Computed values

crystal & symmetry & case & method & remark & V/N [A^3/atom] & observed \\
\hline
LaGaAl2O6 & R3 & - & GGA-PBE & - & 10.7 & - \\
InN & P6_3/mmc & - & GFN1-xTB (tight binding) & - & 15.2 & InN (P63mc): volume = 15.39 Å³/atom (diffraction) \\
Na3CuI4 & R-3m & at 0.5 GPa & GGA-PBE & - & 30.7 & - \\
Cu2NiSn & Cmcm & under biaxial strain of -0.5% in the (001) plane & LDA & - & 12.8 & unstrained Cu2NiSn (Fm-3m): volume = 13.26 Å³/atom (diffraction) \\
Mn2NiO3 & P-3m1 & -0.8% strain applied along the [0001] axis & GGA-PBEsol & doubtful & 9.6 & - \\
AuAg3Sn4 & Pmma & - & vdW-DF-cx & - & 23.2 & - \\
GaAl3O6 & Pm & +2.4% biaxial strain in the (001) plane & PET-OMAD-S (machine-learned potential) & - & 9.8 & - \\
ZnSnN2 & Pm & - & r²SCAN & - & 13.6 & - \\
rock-salt LaSe & Fm-3m & - & MACE-MPA-0 (machine-learned potential) & - & 28.4 & volume = 27.60 Å³/atom (diffraction) \\
Sc2GeSiO7 & Cm & - & SevenNet-l3i5 (machine-learned potential) & - & 12.3 & - \\
Ni3Ag2Cu & P3m1 & - & PET-OMat-S (machine-learned potential) & - & 13.4 & - \\
SnGe6Pb & Pm & under biaxial strain of +2% in the (100) plane & GFN1-xTB (tight binding) & - & 27.8 & - \\
ordered Mg0.25Hg0.75Se & Pm & - & MACE-MPA-0 (machine-learned potential) & - & 30.0 & - \\
TiSiO4 & Cmmm & under biaxial strain of -0.8% in the (001) plane & SevenNet-0 (machine-learned potential) & - & 9.2 & - \\
ordered W0.5Mo0.5O3 & C2/m & - & r²SCAN & - & 13.1 & - \\
ordered Sn0.25Ge0.375Si0.375 & Cm & - & GFN1-xTB (tight binding) & - & 25.1 & - \\
AuCu5Sn6 & P-3m1 & +3% biaxial strain in the (10-10) plane & GGA-PBEsol & - & 19.6 & - \\
Y2TlP3 & P-6m2 & - & PET-OMAD-S (machine-learned potential) & - & 22.7 & - \\
In4PAs3 & Cmm2 & - & GFN1-xTB (tight binding) & - & 27.7 & - \\
Cu2InGaO4 & P-3m1 & - & PBE+D3 & - & 12.6 & - \\
MgZnO2 & P-4m2 & +1.2% biaxial strain in the (100) plane & rigid-ion Morse (force field) & - & 12.0 & - \\
TiSi2O6 & C222 & -0.8% uniaxial strain along [010] & r²SCAN & - & 15.6 & - \\
Ruddlesden-Popper Sr2ZrO4 & - & +0.5% strain applied along the [110] axis & rigid-ion Morse (force field) & - & 15.9 & - \\
TiV2NbO8 & Pmmm & - & GGA-PBE & - & 10.7 & - \\
GeSc2SeTe3 & Imm2 & under biaxial strain of +3% in the (100) plane & MACE-MPA-0 (machine-learned potential) & - & 30.1 & - \\
ordered Ta0.5Nb0.5C & P-6 & - & PET-OMat-S (machine-learned potential) & - & 12.3 & - \\
HfTa2C3 & P-3m1 & - & rev-vdW-DF2 & - & 11.4 & - \\
MgZnSn2O6 & R3 & +1.2% biaxial strain in the (0001) plane & PBE+D3(BJ) & - & 11.9 & - \\
delafossite CuInO2 & - & - & PBEsol+U & - & 13.7 & volume = 13.60 Å³/atom (diffraction) \\
MnSe & P63/mmc & at 16 GPa & GGA-PBEsol & not the ground state & 13.4 & MnSe (P63mc) at ambient pressure: volume = 24.70 Å³/atom (diffraction) \\
NbSi5C6 & P3m1 & - & GFN1-xTB (tight binding) & - & 11.7 & - \\
InGaTe2 & P63mc & - & PBE+D4 & - & 32.8 & - \\